DFT results

formula, symmetry, functional, cell volume per atom [Å3/atom], experiment
RbLuS2, P63/mmc, GGA-PBEsol, 25.3, "RbLuS2 (R-3m): volume 26.25 Å³/atom (293 K, diffraction)"
Mg4HfGeO8, C2/m, r²SCAN, 11.0, -
Ga4AlN2As3, Imm2, GGA-PBEsol, 17.2, -
Pb2NbIrO6, Fm-3m, CHGNet 0.3.0 (machine-learned potential), 13.3, -